Within r2SCAN meta-GGA, the (11-20) surface of Sr2CoCuP2 (P-6m2) (7.8 Å film) is found to have an ionization potential of 2.93 eV. A (11-20)-oriented surface of rhombohedral InGa4AsSb4 (R3m, No. 160) (t_film = 6.5 Å) was studied in HSE06 hybrid DFT, where its ionization potential equals 5.05 eV. A (0 1 0)-oriented surface of orthorhombic BiGaO3 (Pmc21, No. 26) (t_film = 11.8 Å) was studied in r2SCAN meta-GGA, where its ionization potential equals 5.55 eV. A two-dimensional crystal of monoclinic Cu2ZrS3 (P21/m, No. 11) (2-layer) was studied in BEEF-vdW (remark: doubtful: the cells may differ in a second way, such as a distortion that only some of them made, so their differences needn't come from the stated change), where its ionization potential equals 5.46 eV. A (1 1 0)-oriented surface of fluorite-type RaF2 (t_film = 9.0 Å) was studied in TASK, where its ionization potential equals 6.46 eV. The (010) surface of GdNbO4 (C2/c) (16.5 Å film) was studied in DFT (PBEsol), where its ionization potential equals 7.03 eV. A (0 0 1)-oriented surface of tetragonal LaTaO4 (I41/a, No. 88) (t_film = 8.6 Å) was studied in r2SCAN meta-GGA, where its ionization potential equals 7.09 eV. The (100) surface of Sr4CaS5 (I4/mmm) (8.4 Å film) was studied in r2SCAN+rVV10, where its ionization potential equals 4.39 eV. Within HSE06 hybrid DFT, the (010) surface of Cu2SnS3 (Imm2) (11.4 Å film) is found to have an ionization potential of 5.39 eV. In experiments on Cu2SnS3 (Cc), the ionisation energy is 5.18 eV (powder, photoemission yield spectroscopy). Within BLYP, a (1 1 0)-oriented surface of orthorhombic WTiO4 (Pmc21, No. 26) (t_film = 3.6 Å) is found to have an ionization potential of 4.65 eV. The (010) surface of Mg2HgSe3 (Cc) (19.1 Å film) was studied in HSE06 hybrid DFT, where its ionization potential equals 6.58 eV. Within rVV10, a sheet of HfZr4Se10 (C2/m) (2 layers) is found to have an ionization potential of 5.71 eV. Within r2SCAN meta-GGA, a (10-10)-oriented surface of trigonal RbK2I3 (P-3m1, No. 164) (t_film = 13.1 Å) is found to have an ionization potential of 4.88 eV. A two-dimensional crystal of rhombohedral ScI3 (R-3, No. 148) (3-layer) was studied in rVV10, where its ionization potential equals 6.21 eV. A (1 0 0)-oriented surface of orthorhombic CuHgSI (Pna21, No. 33) (t_film = 10.6 Å) was studied in HSE06 hybrid DFT, where its ionization potential equals 5.94 eV. A two-dimensional crystal of monoclinic ordered W0.6Mo0.4S2 (Cm, No. 8) (1 layer thick) was studied in DFT-LDA, where its ionization potential equals 5.94 eV. Within r2SCAN meta-GGA, a (0 0 1)-oriented surface of monoclinic CsAuSe3 (C2/c, No. 15) (t_film = 10.6 Å) is found to have an ionization potential of 5.18 eV. A (1 0 0)-oriented surface of orthorhombic MgNb2S4 (Pnnm, No. 58) (t_film = 14.3 Å) was studied in HSE06 hybrid DFT (remark: doubtful: the run may have ended in a false, metastable or unconverged electronic or spin state), where its ionization potential equals 4.71 eV. A two-dimensional crystal of tetragonal BiOCl (P4/nmm, No. 129) (1 layer thick) was studied in rev-vdW-DF2, where its ionization potential equals 7.63 eV. A sheet of Pt5Se7Te3 (Cm) (1 layer) was studied in mBEEF (remark: doubtful), where its ionization potential equals 5.78 eV. Within TASK, a (0 1 0)-oriented surface of monoclinic InAlPSb (Cc, No. 9) (t_film = 17.0 Å) is found to have an ionization potential of 5.17 eV. Within HSE06+D3, a sheet of BiSBr (P21/m) (3 layers) is found to have an ionization potential of 6.98 eV. Within DFT-LDA, the (110) surface of InBN2 (I-42d) (9.5 Å film) is found to have an ionization potential of 5.34 eV. A (11-20)-oriented surface of trigonal InGaTe (P3m1, No. 156) (t_film = 4.2 Å) was studied in HSE12 (remark: doubtful: this k-mesh is coarse for a metal), where its ionization potential equals 4.48 eV. A two-dimensional crystal of triclinic NbSe2Cl2 (P-1, No. 2) (1 layer thick) was studied in HSE06+D3, where its ionization potential equals 5.92 eV. Within r2SCAN meta-GGA, a (1 1 0)-oriented surface of tetragonal Al2GeSe (I-42d, No. 122) (t_film = 10.1 Å) is found to have an ionization potential of 5.21 eV. Within r2SCAN+D3(BJ), a two-dimensional crystal of ε-InSe (2-layer) is found to have an ionization potential of 5.90 eV. Within TPSS, a two-dimensional crystal of monoclinic In2S3 (Cm, No. 8) (1 layer thick) (remark: doubtful) is found to have an ionization potential of 6.63 eV. Within HISS, a (0 1 0)-oriented surface of orthorhombic Ag2SnTiS4 (Pmn21, No. 31) (t_film = 13.1 Å) is found to have an ionization potential of 6.24 eV. Within HSE06 hybrid DFT, the (11-20) surface of CsMnBiCl6 (P312) (6.8 Å film) is found to have an ionization potential of 7.73 eV. A (100) film of Sr2In2O5 (about 14 Å thick (on the ordered crystal's own axes)) was studied in HSE06 hybrid DFT, where its ionization potential equals 4.65 eV. Within rVV10, a sheet of Si2Te is found to have an ionization potential of 4.08 eV.